rock-salt ScAs (Fm-3m)
functional: DFT-r2SCAN
mean atomic volume: 20.5 Å^3/atom
lab value: volume = 20.39 Å³/atom (diffraction)

BiAgSr (P63/mmc)
functional: DFT-r2SCAN
mean atomic volume: 30.2 Å^3/atom
lab value: volume = 29.10 Å³/atom (diffraction)

NaGe3P3 (Pmc21)
functional: DFT-r2SCAN
calculated E_gap: 1.39 eV
lab value: band gap = 2.06 eV (powder, diffuse reflectance)

Rh6ThAs4 (P-6m2)
functional: DFT-r2SCAN
formation energy per atom: -0.73 eV atom⁻¹

rock-salt RbF (Fm-3m)
functional: DFT-r2SCAN
formation energy per atom: -2.87 eV atom⁻¹
lab value: formation enthalpy = -557.7 kJ/mol (298 K)

ScZnCu3Te4 (P-43m)
functional: r2SCAN+rVV10
net magnetization: 0.00 μ_B/atom

Al2GaSe3Br2 (P-3m1), element: Se
functional: DFT-r2SCAN
average screening-induced shift of the selenium 3d5/2 level: 1.00 eV

CuZrSi (P63/mmc)
functional: DFT-PBEsol
mean atomic volume: 15.4 Å^3/atom

CaLi2F4 (I4/mmm)
functional: DFT-r2SCAN
mass per unit volume: 2.96 g/cm3
ΔE vs. competing phases: 28 meV atom⁻¹
E_coh per atom: 4.85 eV atom⁻¹

wurtzite-derived orthorhombic SnZnN2 (Pna21)
functional: DFT-r2SCAN
net magnetization: 0.00 μ_B/atom

Mn2Cs3GeCl9 (Amm2)
functional: r2SCAN+rVV10
maximum local magnetic moment: 4.39 Bohr magnetons
magnetization: 0.00 T
energy of the lowest non-ferromagnetic order relative to the ferromagnetic state: -47 meV per magnetic atom

double perovskite Ba2ScNbO6 (Fm-3m)
functional: DFT-r2SCAN
mean atomic volume: 14.0 Å^3/atom